With mBJ, we obtain for monoclinic Li2PbO2 (lithium lead oxide) (C2/c) (remark: doubtful) a mh* (harmonic average over directions) of 1.984 m₀.
With DFT (PBEsol), we obtain for trigonal barium metaantimonate (P-31m) (-1.2% isotropic strain within the (11-20) plane) (remark: without LO-TO splitting) a top zone-centre optical mode of 650 cm⁻¹.
With r²SCAN+D4, we obtain for cubic gold diantimonide (Fm-3m) a mean magnitude of the group velocity on the Fermi surface of 11.40 10⁵ m/s, a single-crystal elastic constant C11 of 86.54 GPa, a single-crystal elastic constant C12 of 79.27 GPa and a single-crystal elastic constant C44 of -13.51 GPa.
With DFT (r2SCAN), we obtain for orthorhombic HfW2Ta3N6 (hafnium tungsten tantalum nitride) (Pmm2) (remark: doubtful: it includes the strain energy of another functional's geometry) an E_form of -0.79 eV/atom.
Calculations on tetragonal CaSnO2 (calcium tin oxide) (P4mm) with optB88-vdW (remark: doubtful: the cell is unstable against strain in DFT) yield a single-crystal elastic constant C11 of 56.47 GPa, a single-crystal elastic constant C12 of 77.23 GPa, a single-crystal elastic constant C13 of 18.43 GPa, a single-crystal elastic constant C33 of 21.27 GPa and a single-crystal elastic constant C44 of 1.08 GPa.
Calculations on TaNbSb2 (Imm2) with PET-MAD-S 1.6 (machine-learned potential) yield a V/N of 21.4 Å^3/atom.
With DFT (PBE), we obtain for Al2CS (R3m) a V/N of 15.8 Å^3/atom.
With DFT (r2SCAN), we obtain for triclinic Sn2Ge5Si5 (P1) a longest Ge–neighbour distance in the first coordination sphere of 2.571 Å.
Calculations on monoclinic ordered W0.5Mo0.5O3 (P2_1) (+0.8% isotropic strain within the (001) plane) with DFT (PBEsol) yield a minimum optical phonon frequency ω_min at the Γ point (imaginary modes negative) of 16.29 cm⁻¹.
With hybrid DFT (HSE06), we obtain for K2SnCl6 (Fm-3m) (+2.4% uniaxial strain along [110], other dimensions held) a computed E_gap of 3.66 eV.
With HSE06@PBE, we obtain for Au2ZnSiS4 (I-42m) a computed E_gap of 1.29 eV.
With DFT (PBEsol), we obtain for CuPt-ordered GaP0.5As0.5 a crystal density of 4.773 g/cm^3, an average nearest-neighbor distance of 2.379 Å, a unit cell dimension a of 3.922 Å, a cell parameter along the c axis of 19.22 Å and an average of the 4 shortest interatomic distances from the Ga site of 2.403 Å.
With DFT (r2SCAN), we obtain for monoclinic ordered In0.5Ga0.5AlO3 (Cm) (remark: doubtful) a mh* (harmonic average over directions) of 4.255 m₀.
With DFT (PBEsol), we obtain for TiTaSi2 (P-6m2) (+1.2% uniaxial strain along [001]) (remark: without LO-TO splitting) a top zone-centre optical mode of 416 cm⁻¹.
In the lab, unstrained KLiSe (P4/nmm) shows a volume of 24.62 Å³/atom (diffraction). Calculations on KLiSe (P4/nmm) (-0.8% uniaxial strain along [100]) with r²SCAN+D3(BJ) yield a V/N of 23.5 Å^3/atom.
With DFT (PBE), we obtain for Pb4CdSeTe4 (R3m) an electron band mass of 0.15 m₀.
With DFT (PBEsol), we obtain for hexagonal Fe7Ni intermetallic (P-6m2) a crystal density of 9.379 g/cm^3, an average nearest-neighbor distance of 2.380 Å, a unit cell dimension a of 2.432 Å, a cell parameter along the c axis of 15.54 Å and an average of the 12 shortest interatomic distances from the Ni site of 2.445 Å.
With PET-OMAD-S (machine-learned potential), we obtain for trigonal ordered SnS0.2Se1.8 (P3m1) (remark: doubtful: it includes the strain energy of another functional's geometry) an E_form of -0.35 eV/atom.
Calculations on orthorhombic HfZrN (hafnium zirconium nitride) (Pmn2_1) with DFT (r2SCAN) (remark: doubtful: it includes the strain energy of another functional's geometry) yield an E_form of -1.42 eV/atom.
In the lab, MgO (periclase, Fm-3m) shows a transverse speed of sound of 6.05 km/s (298 K, isotropic aggregate (VRH)). In the lab, unstrained MgO (Fm-3m) shows a Poisson's ratio of 0.173 (isotropic-solid value). In the lab, unstrained MgO (periclase, Fm-3m) shows a Debye temperature of 940 K (approximate value). In the lab, unstrained MgO (rock salt, Fm-3m) shows a longitudinal speed of sound of 9.7 km/s (polycrystal). With DFT (PBE), we obtain for hexagonal magnesium monoxide (P6_3mc) (lattice fixed to that of ZnO) a single-crystal elastic constant C33 of 203.6 GPa, a single-crystal elastic constant C44 of 43.50 GPa, a Hill-averaged Poisson ratio of 0.310, a vL (polycrystal) of 8.073 km s⁻¹, a transverse elastic wave velocity in the polycrystal of 4.236 km s⁻¹ and a ΘD (elastic) of 610.7 K.
Calculations on monoclinic ordered W0.5Mo0.5S2 (Pm) with DFT (LDA) yield a V/N of 17.0 Å^3/atom.
Calculations on trigonal ordered Sn0.5Si0.5C (P3m1) (P3m1 site ordering, fraction of unlike pairs = 12%) with DFT (PBE) (remark: doubtful: it includes the strain energy of another functional's geometry) yield an energy relative to the P3m1 ordering with 25% unlike pairs of 6.788 meV atom⁻¹.
With DFT (PBE), we obtain for trigonal In3SbPAs (P3m1) a V/N of 30.7 Å^3/atom.
Calculations on Zn3SSeTe (P3m1) with DFT (r2SCAN) yield an E_form of -0.74 eV/atom.
Calculations on tetragonal ordered ZnS0.8Te0.2 (I-4m2) (-1.5% isotropic strain within the (001) plane) with DFT (LDA) yield a unit cell dimension a of 3.807 Å, a cell parameter along the c axis of 27.53 Å, a crystal density of 4.850 g/cm^3, an average nearest-neighbor distance of 2.329 Å, a shortest center-to-vertex distance in the Zn coordination polyhedron of 2.306 Å and a longest Zn–neighbour distance in the first coordination sphere of 2.535 Å.
With MACE-MPA-0 (machine-learned potential), we obtain for MoReB2 (I41md) a G_VRH of 158.4 GPa, an E_Hill of 418.0 GPa, a single-crystal elastic constant C11 of 608.7 GPa, a single-crystal elastic constant C12 of 278.6 GPa, a single-crystal elastic constant C13 of 322.8 GPa and a single-crystal elastic constant C33 of 436.5 GPa.
Experimentally, TiO2 (anatase, I41/amd) has a smallest direct gap of 3.98 eV (experiment quoted from earlier work). Calculations on titanium(IV) oxide-II with DFT (PBEsol) yield a computed minimum direct energy gap of 2.676 eV.
Calculations on monoclinic Mg2CdCaSe4 (magnesium cadmium calcium selenide) (Cm) (+2% isotropic strain within the (001) plane) with DFT (r2SCAN) yield a mh* (harmonic average over directions) of 0.859 m₀, a strain-induced change in total energy of 3.512 meV atom⁻¹ and an avg. in-plane stress (+ = tension) of 0.991 GPa.
With DFT (PBEsol), we obtain for Cd6S5Se (Cm) (+3% biaxial strain in the (001) plane, other dimensions held) (remark: doubtful) a strain-induced change in total energy of 15.93 meV atom⁻¹.
When LiI (P63mc) is measured, a = 4.514, c = 7.311 Å (film, X-ray diffraction). When unstrained LiI (Fm-3m) is measured, the density is 4.08 g/cm³ (theoretical density). With DFT (PBE), we obtain for hexagonal lithium iodide (-1.2% isotropic strain within the (0001) plane) a unit cell dimension a of 4.511 Å, a cell parameter along the c axis of 7.476 Å, a crystal density of 3.374 g/cm^3, an average nearest-neighbor distance of 2.772 Å, a shortest center-to-vertex distance in the I coordination polyhedron of 2.772 Å and a longest I–neighbour distance in the first coordination sphere of 2.789 Å.
With DFT (PBE), we obtain for orthorhombic V3Cr3Ga2 intermetallic (Pmm2) an electronic density of states near the Fermi level (within about 0.2 eV) of 1.042 states/eV per atom.
Calculations on rhombohedral ordered Cd0.5Zn0.5SnO3 (R3) (-1.5% isotropic strain within the (10-10) plane) with MACE-MPA-0+D3(BJ) (machine-learned potential) yield a V/N of 12.2 Å^3/atom.